Calculated properties

[r²SCAN] SrAlB₂O₆ in R3̄, rhombohedral, 6 GPa: density of states N(E) averaged over approximately EF ± 0.2 eV = 0.772 states/eV per atom
[OFR2] Nb₂SiC in P6₃/mmc, hexagonal, -1% (0001) biaxial strain: density of states N(E) averaged over approximately EF ± 0.2 eV = 0.349 states/eV per atom, E(ε) − E(0) = 2.433 meV atom⁻¹, average in-plane stress (tensile positive) = -2.776 GPa
[r²SCAN] Co3PtCu4 in P2/m, +1.6% biaxial strain in the (001) plane: density of states N(E) averaged over approximately EF ± 0.2 eV = 0.588 states/eV per atom, electron spin polarization in an energy window around EF = -54.51 %, maximum local spin moment = 1.982 μB, E(ε) − E(0) = 1.757 meV atom⁻¹, average in-plane stress (tensile positive) = 1.485 GPa
[rev-vdW-DF2] HfTe₃Se in Ama2, orthorhombic: density of states N(E) averaged over approximately EF ± 0.2 eV = 0.187 states/eV per atom
[r²SCAN] La₂AgAuSn₄ in Amm2, orthorhombic, in the La₂AgAuGa₄ lattice: density of states N(E) averaged over approximately EF ± 0.2 eV = 0.410 states/eV per atom
[r²SCAN] Co₃CuAl₄ in P4/mmm, tetragonal: density of states N(E) averaged over approximately EF ± 0.2 eV = 0.358 states/eV per atom
[LDA] Fe₃Cd in Pm3̄n, cubic: density of states N(E) averaged over approximately EF ± 0.2 eV = 1.087 states/eV per atom, electron spin polarization in an energy window around EF = -62.63 %, maximum local spin moment = 2.453 μB
[PBEsol+SOC] AlB2-type PuB₂, +2% axial strain in the [0001] direction (remark: not the ground state): density of states N(E) averaged over approximately EF ± 0.2 eV = 1.351 states/eV per atom, maximum local spin moment = 3.169 μB, maximum absolute local orbital moment = 1.708 μB
[r²SCAN] A15 Zr₃Au in Pm3̄n, cubic, +3% equibiaxial strain in (111), other strain components zero: density of states N(E) averaged over approximately EF ± 0.2 eV = 0.992 states/eV per atom, average in-plane stress (tensile positive) = 7.027 GPa
[HSE] TaPd₅Si in P4/mmm, tetragonal: density of states N(E) averaged over approximately EF ± 0.2 eV = 0.530 states/eV per atom
[HSE] URhIn in P6̄2m, hexagonal: density of states N(E) averaged over approximately EF ± 0.2 eV = 0.648 states/eV per atom, electron spin polarization in an energy window around EF = 10.93 %, maximum local spin moment = 2.078 μB
[MGGAC] Co in Fm-3m, -2% uniaxial strain along [001]: density of states N(E) averaged over approximately EF ± 0.2 eV = 0.592 states/eV per atom, average Fermi velocity = 5.448 10⁵ m/s, electron spin polarization in an energy window around EF = -58.03 %, maximum local spin moment = 1.881 μB [experimental value: Co (cubic close-packed (fcc), nanocrystalline, Fm-3m): ordered moment 1.8 μB (film, 21.6 nm, for Co, 300 K, SQUID magnetometry)]
[GGA-PBEsol] Fe₃AlSn₂ in P6/mmm, hexagonal: density of states N(E) averaged over approximately EF ± 0.2 eV = 0.554 states/eV per atom, electron spin polarization in an energy window around EF = -51.95 %, Hill-averaged shear modulus GH = 68.88 GPa, aggregate Young's modulus Y (VRH) = 176.0 GPa, elastic constant C11 = 239.8 GPa, elastic constant C12 = 116.2 GPa
[HSE] Mo₄CoRh in F4̄3m, cubic, in the Cr₄CoRh lattice: density of states N(E) averaged over approximately EF ± 0.2 eV = 0.454 states/eV per atom
[vdW-DF-cx] Zr₄TaN₄ in I4/m, tetragonal: density of states N(E) averaged over approximately EF ± 0.2 eV = 0.323 states/eV per atom
[HISS] Co₃Fe₂Pt in P3m1, trigonal: density of states N(E) averaged over approximately EF ± 0.2 eV = 0.339 states/eV per atom, electron spin polarization in an energy window around EF = -35.39 %, maximum local spin moment = 3.422 μB
[HSE] Ni₃Cu in Pmm2, orthorhombic: density of states N(E) averaged over approximately EF ± 0.2 eV = 0.344 states/eV per atom, electron spin polarization in an energy window around EF = -32.68 %, maximum local spin moment = 0.860 μB
[r²SCAN] K₂AlF₆ in P3̄m1, trigonal, 15 GPa: density of states N(E) averaged over approximately EF ± 0.2 eV = 1.227 states/eV per atom, Hill-averaged shear modulus GH = 32.22 GPa, aggregate Young's modulus Y (VRH) = 88.28 GPa, elastic constant C11 = 160.8 GPa, elastic constant C12 = 93.05 GPa, elastic constant C13 = 91.28 GPa
[GGA-PBEsol] Co4Pd3Ni3 in P3m1, -1% uniaxial strain along [11-20]: density of states N(E) averaged over approximately EF ± 0.2 eV = 1.145 states/eV per atom, electron spin polarization in an energy window around EF = -67.50 %, maximum local spin moment = 1.880 μB, E(ε) − E(0) = 0.992 meV atom⁻¹, uniaxial stress σ (positive in tension) = -2.878 GPa
[v2-sregTM] Pr₂Fe₂O₃Se₂ in I4/mmm, tetragonal, +1.5% (001) biaxial strain (remark: doubtful: the run may have ended in a false, metastable or unconverged electronic or spin state): density of states N(E) averaged over approximately EF ± 0.2 eV = 1.268 states/eV per atom, electron spin polarization in an energy window around EF = 87.45 %, maximum local spin moment = 3.240 μB
[OFR2] Ba₃Au₄In₂ in C2/m, monoclinic, -0.8% axial strain in the [010] direction: density of states N(E) averaged over approximately EF ± 0.2 eV = 0.636 states/eV per atom
[AM05] BaAs₃ in C2/m, monoclinic, +2% axial strain in the [001] direction: density of states N(E) averaged over approximately EF ± 0.2 eV = 0.124 states/eV per atom, E(ε) − E(0) = 1.703 meV atom⁻¹, uniaxial stress σ (positive in tension) = 0.934 GPa
[GGA-PBEsol] IrRhSi₂ in P2₁/m, monoclinic, +1% (010) biaxial strain (remark: doubtful: the average over energy may be far from the value at the Fermi level itself, and can even change the other way): density of states N(E) averaged over approximately EF ± 0.2 eV = 0.324 states/eV per atom
[SCAN] PtAlIn in P4/nmm, tetragonal, +0.75% axial strain in the [100] direction: density of states N(E) averaged over approximately EF ± 0.2 eV = 0.379 states/eV per atom
[r²SCAN] VSi₂ in I4/mmm, tetragonal: density of states N(E) averaged over approximately EF ± 0.2 eV = 0.378 states/eV per atom, average Fermi velocity = 5.409 10⁵ m/s, Hill-averaged shear modulus GH = 138.7 GPa, aggregate Young's modulus Y (VRH) = 333.2 GPa, elastic constant C11 = 258.2 GPa, elastic constant C12 = 176.6 GPa [experimental value: VSi2 (P6222): shear modulus 147.9 GPa (single crystal, Hill average of measured single-crystal elastic constants), Young's modulus 331 GPa]
[LDA] SrPdMnGe₂ in I4̄m2, tetragonal: density of states N(E) averaged over approximately EF ± 0.2 eV = 0.779 states/eV per atom, electron spin polarization in an energy window around EF = -3.28 %, maximum local spin moment = 2.403 μB, MAE per atom (> 0 for easy axis) = 0.073 meV atom⁻¹, MAE density (easy axis if positive) = 0.645 MJ/m³, μ_orb of the most magnetic element = 0.008 μB
[r²SCAN] FeSnSi₂ in Cmcm, orthorhombic: density of states N(E) averaged over approximately EF ± 0.2 eV = 0.393 states/eV per atom
[GGA-PBEsol] WCo₃Si₅ in I4̄m2, tetragonal, +0.8% (001) biaxial strain: density of states N(E) averaged over approximately EF ± 0.2 eV = 0.281 states/eV per atom, E(ε) − E(0) = 1.529 meV atom⁻¹, average in-plane stress (tensile positive) = 2.443 GPa
[HSE] ScZr4TiGe4 in P4/m: density of states N(E) averaged over approximately EF ± 0.2 eV = 0.609 states/eV per atom, Hill-averaged shear modulus GH = 81.89 GPa, aggregate Young's modulus Y (VRH) = 203.3 GPa, elastic constant C11 = 225.1 GPa, elastic constant C12 = 90.99 GPa, elastic constant C13 = 81.19 GPa
[r²SCAN] WTa₂S₂Se₄ in P3m1, trigonal: density of states N(E) averaged over approximately EF ± 0.2 eV = 0.516 states/eV per atom
[GGA-PBEsol] KTlInTiCl₆ in R3, rhombohedral, +1% (112̄0) biaxial strain: density of states N(E) averaged over approximately EF ± 0.2 eV = 0.725 states/eV per atom, electron spin polarization in an energy window around EF = 100 %, maximum local spin moment = 0.828 μB, E(ε) − E(0) = 0.361 meV atom⁻¹, average in-plane stress (tensile positive) = 0.185 GPa
[PBEsol+SOC] CuV₂Si₂ in P4/mbm, tetragonal: density of states N(E) averaged over approximately EF ± 0.2 eV = 1.083 states/eV per atom